compound, symmetry, functional, result, expt.
orthorhombic O₂₁Pb₄Se₆V₂, Fdd2, r2SCAN, lattice constant a 12.318 Å; lattice constant b 25.007 Å; lattice constant c 13.100 Å, "a = 12.215, b = 25.029 Å (single crystal, 296 K, single-crystal X-ray diffraction, on the paper's own axes)"
CSTi₂ MAX phase, -, HSEsol, lattice constant a 3.153 Å; lattice constant c 11.096 Å, "a = 3.204, c = 11.211 Å (hexagonal 211 MAX phase, ceramic)"
orthorhombic IrV, -, SCAN, lattice constant a 5.702 Å; lattice constant b 6.685 Å; lattice constant c 2.799 Å, "a = 5.791, b = 6.756, c = 2.796 Å (diffraction, on the paper's own axes)"
cubic CeP₁₂Ru₄, Im-3, PBE+D3, lattice constant a 8.002 Å, a = 8.038 Å (filled skutterudite)
HoPt2, Fd-3m, PBE, lattice constant a 7.671 Å, a = 7.586 Å (diffraction)
T′-CuNd₂O₄, I4/mmm, PBE, lattice constant a 3.977 Å; lattice constant c 12.378 Å, "a = 3.944, c = 12.169 Å (tetragonal T' structure, single crystal, neutron diffraction)"
perovskite CoHoO₃, -, r2SCAN, lattice constant a 5.410 Å; lattice constant b 7.334 Å; lattice constant c 5.100 Å, "a = 5.416, b = 7.375, c = 5.144 Å (diffraction, on the paper's own axes)"
GdRu2, P63/mmc, revPBE, lattice constant a 5.306 Å; lattice constant c 9.034 Å, "a = 5.271, c = 8.904 Å (MgZn2 type)"
tetragonal AuHf, P4/nmm, BEEF-vdW, lattice constant a 3.517 Å; lattice constant c 6.423 Å, a = 3.46 Å (TiCu type (B11))
NaAsS2, P21/c, optB86b-vdW, lattice constant a 5.785 Å; lattice constant b 11.405 Å; lattice constant c 5.569 Å; cell angle β 90.72 degrees, -
C15 Fe₂Gd, -, r2SCAN, lattice constant a 7.381 Å, "a = 7.389 Å (MgCu2 type, X-ray diffraction)"
pyrochlore O₇Sn₂Ta₂, -, revPBE+D3, lattice constant a 10.664 Å, "a = 10.475 Å (pyrochlore, powder)"
rock-salt HRb, -, PBEsol, lattice constant a 5.929 Å, a = 6.052 Å (rock-salt)
calciotantite (CaO₁₁Ta₄), -, SCAN, lattice constant a 6.206 Å; lattice constant c 12.245 Å, "a = 6.217, c = 12.271 Å (diffraction)"
pyrophanite (MnTiO3), R-3, r2SCAN+rVV10, lattice constant a 5.106 Å; lattice constant c 14.146 Å, "a = 5.14, c = 14.36 Å (E2_2 (ilmenite type))"
tetragonal BaC2, I4/mmm, revPBE, lattice constant a 4.449 Å; lattice constant c 7.283 Å, "a = 4.39, c = 7.05 Å"
orthorhombic BTi, Pnma, HSEsol, lattice constant a 6.038 Å; lattice constant b 3.019 Å; lattice constant c 4.510 Å, "a = 6.12, b = 3.06, c = 4.56 Å (diffraction, on the paper's own axes)"
NaCaB5O6(OH)6·5H2O, P-1, r2SCAN, lattice constant a 6.611 Å; lattice constant b 8.747 Å; lattice constant c 12.760 Å; cell angle α 105.25 degrees; cell angle β 90.35 degrees; cell angle γ 108.92 degrees, -
tetragonal Ag₂Gd, I4/mmm, RPBE, lattice constant a 3.837 Å; lattice constant c 9.513 Å, "a = 3.728, c = 9.296 Å (MoSi2 type, X-ray diffraction)"
cubic O₈W₂Zr, P2₁3, PBE, lattice constant a 9.287 Å, a = 9.158 Å (cubic)
hcp Gd, P6₃/mmc, B3LYP, lattice constant a 3.693 Å; lattice constant c 5.962 Å, "a = 3.634, c = 5.784 Å (hcp, 293 K, X-ray diffraction)"
rhombohedral RbSe₂Tb, R-3m, r2SCANh, lattice constant a 4.232 Å; lattice constant c 23.834 Å, "a = 4.22, c = 23.631 Å (153 K, diffraction)"
antifluorite Li₂Te, -, RPBE, lattice constant a 6.605 Å, a = 6.517 Å (antifluorite)
orthorhombic Cu₂S₄SiZn, -, LAK, lattice constant a 7.407 Å; lattice constant b 6.530 Å; lattice constant c 6.199 Å, "a = 7.437, b = 6.4, c = 6.139 Å (single crystal, 296 K, single-crystal X-ray diffraction, on the paper's own axes)"
wolframite NiO₄W, -, vdW-DF-cx, lattice constant a 4.535 Å; lattice constant b 5.638 Å; lattice constant c 4.903 Å; cell angle β 89.82 degrees, "a = 4.6, b = 5.666, c = 4.912 Å (powder X-ray diffraction, on the paper's own axes)"
double perovskite Ba₂CoO₆W, -, r2SCANh, lattice constant a 8.097 Å, "a = 8.106 Å (cubic double perovskite, rock-salt ordered, 300 K, neutron powder diffraction)"
BaMnF4, Cmc21, BEEF-vdW, lattice constant a 4.310 Å; lattice constant b 15.558 Å; lattice constant c 6.109 Å, a = 4.22 Å (on the paper's own axes)
monoclinic O₁₂Rb₂Se₄Zn₃, P2₁/c, vdW-DF-cx, lattice constant a 14.237 Å; lattice constant b 6.981 Å; lattice constant c 14.687 Å; cell angle β 93.85 degrees, -
alpha-Ti, P6₃/mmc, r2SCAN0, lattice constant a 2.925 Å; lattice constant c 4.630 Å, "a = 2.95, c = 4.7 Å (hcp (A3))"
monoclinic ClKO₃, -, vdW-DF-cx, lattice constant a 4.704 Å; lattice constant b 5.609 Å; lattice constant c 7.010 Å; cell angle β 108.77 degrees, "a = 4.657, b = 5.591, c = 7.099 Å (single crystal, single-crystal X-ray diffraction, on the paper's own axes)"
orthorhombic CsCu₂I₃, Cmcm, rev-vdW-DF2, lattice constant a 10.012 Å; lattice constant b 13.117 Å; lattice constant c 6.263 Å, "a = 10.548, b = 13.172, c = 6.097 Å (diffraction, on the paper's own axes)"
trigonal Cd₂Sb₂Sr, P-3m1, rev-vdW-DF2, lattice constant a 4.751 Å; lattice constant c 7.791 Å, "a = 4.709, c = 7.822 Å (diffraction)"